| Formula | Space group | Case | measured | Functional | Remark | Result |
|---|---|---|---|---|---|---|
| orthorhombic copper selenophosphate (Cu$_3$PSe$_4$) | Pmn2$_1$ | C substituting for P (CP), 1 in every 4 substituted | undoped Cu3PSe4 (Pmn21): band gap 1.35 eV (optical band gap) | HSE | doubtful: a missing or small moment may come from starting with too little spin, or none | calculated largest energy gap near the Fermi level 1.037 eV; calculated HOMO-LUMO energy gap ΔE$_{HL}$ 0.000 eV |
| KNiIrCl6 | P312 | neutral Cu interstitial, 27-atom cell | - | HSE | - | calculated largest energy gap near the Fermi level 0.746 eV; calculated HOMO-LUMO energy gap ΔE$_{HL}$ 0.359 eV; cell spin magnetic moment 5 μ_B; largest single-site spin moment (m$_{max}$) 1.651 μ_B |
| VSe | Cmcm | W substituting for V, 1 in 16 | - | evGW0@r²SCAN | - | calculated largest energy gap near the Fermi level 0.968 eV; calculated HOMO-LUMO energy gap ΔE$_{HL}$ 0.968 eV |
| rhombohedral IGZO (InGaZnO$_4$) | R3m | Mn substituting for Ga (MnGa), 1 in every 4 substituted | undoped InGaZnO4 (R-3m): band gap 3.5 eV (single crystal) | HSE | - | calculated largest energy gap near the Fermi level 3.004 eV; calculated HOMO-LUMO energy gap ΔE$_{HL}$ 3.004 eV; cell spin magnetic moment 4 μ_B; largest single-site spin moment (m$_{max}$) 3.462 μ_B |
| monoclinic Ga$_7$P$_4$AsSb$_2$ | Cm | neutral As-on-Sb antisite defect (AsSb) (site 2 of 2), 28-site supercell | - | r²SCAN | - | calculated largest energy gap near the Fermi level 0.798 eV; calculated HOMO-LUMO energy gap ΔE$_{HL}$ 0.798 eV |
| orthorhombic strontium orthostannate (Sr$_2$SnO$_4$) | Pbam | In substituting for Sn (InSn), 1 in every 4 substituted | undoped Sr2SnO4 (Cmce): optical gap 4.6 eV (roughly, at an unstated temperature, by optical absorption) | B3PW91 | - | calculated largest energy gap near the Fermi level 3.360 eV; calculated HOMO-LUMO energy gap ΔE$_{HL}$ 0.458 eV; cell spin magnetic moment 1 μ_B; largest single-site spin moment (m$_{max}$) 0.167 μ_B |
| tungsten vanadium rhenium sulfide W₂VReS₈ | Pmm2 | - | - | r²SCAN+rVV10 | - | calculated largest energy gap near the Fermi level 0.577 eV; calculated HOMO-LUMO energy gap ΔE$_{HL}$ 0.577 eV |
| orthorhombic Pb$_3$SnS$_4$ | Pmn2$_1$ | N substituting for S (NS) (site 2 of 3), 1 in every 16 substituted | - | HSE | - | calculated largest energy gap near the Fermi level 0.521 eV; calculated HOMO-LUMO energy gap ΔE$_{HL}$ 0.000 eV |